Simulation summary

compound & space group & system & measured & theory & remark & result \\
\hline
Pb2CdSnTe4 & R3m & -1% uniaxial strain along [0001] & - & GGA-PBEsol & - & volume 31 Å³ per atom \\
Cs3Au2Br & P4/mmm & - & - & GGA-PBEsol & - & energy of formation -0.7 eV per atom \\
hafnium digermanide (HfGe2) & Cmcm & -0.75% biaxial strain in the (001) plane & unstrained HfGe2 (Cmcm): volume 18.03 Å³/atom (diffraction) & GGA-PBEsol & - & volume 17 Å³ per atom \\
CaCdLaAg & P4mm & - & - & PET-OMat-S (machine-learned potential) & without LO-TO splitting & top optical phonon 153 cm⁻¹ \\
AgInC4N4 & P-43m & - & - & B3PW91 & - & calculated smallest direct gap 6.139 eV \\
MgZn2CdS2Se2 & Pm & - & - & HSE & - & mean distance from S to its 4 nearest neighbours 2.455 Å \\
dimagnesium germanide (Mg2Ge) & P-62m & - & Mg2Ge (CaF2 type, Fm-3m): band gap 0.57 eV (indirect, optical) & DFT-LDA & - & calculated band gap 0.0 eV \\
Sn2SiGe5 & Cm & +3% biaxial strain in the (001) plane & - & vdW-DF2 & - & volume 30 Å³ per atom \\
Ca3La2 & R-3m & at 2 GPa & - & PET-OMat-S (machine-learned potential) & - & volume 37 Å³ per atom \\
Cr2Se3S & Cm & - & - & rVV10 & doubtful & hole mass (harmonic mean over directions) 2.293 m_e; shear modulus (Hill average) 21.49 GPa; Young's modulus (Hill average) 54.63 GPa; highest zone-centre vibration of the computed cell 410.7 cm⁻¹; largest spin moment on one atom 0.746 μB; energy of mixing from CrS2 and CrSe2 in the P63/mmc structure -0.383 meV/atom \\
InAl2P2N & Imm2 & - & - & r²SCAN & - & shear modulus (Hill average) 55.36 GPa; Young's modulus (Hill average) 141.1 GPa; Poisson's ratio (Hill average) 0.274; Vickers hardness (empirical estimate) 8.360 GPa; longitudinal speed of sound in a polycrystal 6.925 km/s \\
Rb4I3BrF4 & Amm2 & +1.5% uniaxial strain along [001], other dimensions held & - & GGA-PBEsol & - & calculated smallest direct gap 1.667 eV \\
BaMgAg2In & I-4m2 & - & - & SCAN & - & density of states within about 0.2 eV of the Fermi level 0.564 states/eV per atom \\
ScCo4Zn & F-43m & +4.5% uniaxial strain along [111] & - & GGA-PBEsol & - & lowest optical phonon at the zone centre (negative if imaginary) 118.8 cm⁻¹ \\
Cd4Hg2STe5 & P3m1 & -1% biaxial strain in the (0001) plane & - & GGA-PBEsol & - & energy relative to the unstrained cell 1.527 meV/atom; mean in-plane stress, positive in tension -0.755 GPa \\
LaCuSb & P-6m2 & on the lattice of LaPtSb & - & r²SCAN & without LO-TO splitting & top optical phonon 173 cm⁻¹ \\
Sc2SbBi & P6_3/mmc & at 4 GPa & - & r²SCAN & without LO-TO splitting & top optical phonon 269 cm⁻¹ \\
WMo2Cr & F-43m & -2.25% biaxial strain in the (001) plane & - & DFT-LDA & without LO-TO splitting & top optical phonon 283 cm⁻¹ \\
NaCd2GaO4 & I-42m & on the lattice of AgCd2GaO4 & - & r²SCAN & - & mean distance to the nearest neighbour 2.005 Å; mean distance from the Na site to its 4 nearest neighbours 2.345 Å \\
elemental silicon (Si) & Ia-3 & +1.5% biaxial strain in the (110) plane, other dimensions held & - & GGA-PBEsol & - & lowest optical phonon at the zone centre (negative if imaginary) 152.2 cm⁻¹ \\
Ga2AlSb3 & Cm & - & - & DFT-LDA & - & volume 28 Å³ per atom \\
NiCu4 & I4/m & - & - & GGA-PBEsol & without LO-TO splitting & top optical phonon 250 cm⁻¹ \\
Rh2Ni2Mg3In & Fmmm & +3% biaxial strain in the (100) plane & - & GGA-PBEsol & without LO-TO splitting & top optical phonon 319 cm⁻¹ \\
SiGe4C & P3m1 & at 6 GPa & - & vdW-DF3-opt2 & - & volume 18 Å³ per atom \\
K2S2O5 & P2_1/m & -2.25% biaxial strain in the (001) plane, other dimensions held & - & r²SCAN & - & calculated smallest direct gap 3.917 eV \\
HfTiSe4 & C2/m & on the lattice of HfSnSe4 & - & HISS & - & calculated band gap 1.1 eV \\
Ca2BiSb2 & Immm & - & - & HSE & - & lowest optical phonon at the zone centre (negative if imaginary) 53.43 cm⁻¹ \\
Pt2PdAl & P4/mbm & - & - & SevenNet-0 (machine-learned potential) & doubtful: it relaxed to a cell whose proportions differ from the given one's by over 8% & elastic constant C44 60.08 GPa; Poisson's ratio (Hill average) 0.394; longitudinal speed of sound in a polycrystal 4.093 km/s; transverse speed of sound in a polycrystal 1.714 km/s; elastic Debye temperature 233.6 K \\
MnWF6 & R-3 & - & - & GGA-PBEsol & - & density 4.681 g/cm³; mean distance to the nearest neighbour 1.977 Å \\
BaRh2GeAs & I4mm & +1.5% biaxial strain in the (001) plane & - & GGA-PBEsol & - & volume 21 Å³ per atom \\
In4AlP5 & R3m & - & Al0.2In0.8P (P63mc): band gap 1.8 eV (nanostructure, 300 K, broad cathodoluminescence peak assigned to the shell) & HSE & - & calculated smallest direct gap 1.718 eV \\
L10 AuCu & - & - & - & GGA-PBEsol & - & lowest optical phonon at the zone centre (negative if imaginary) 142.5 cm⁻¹ \\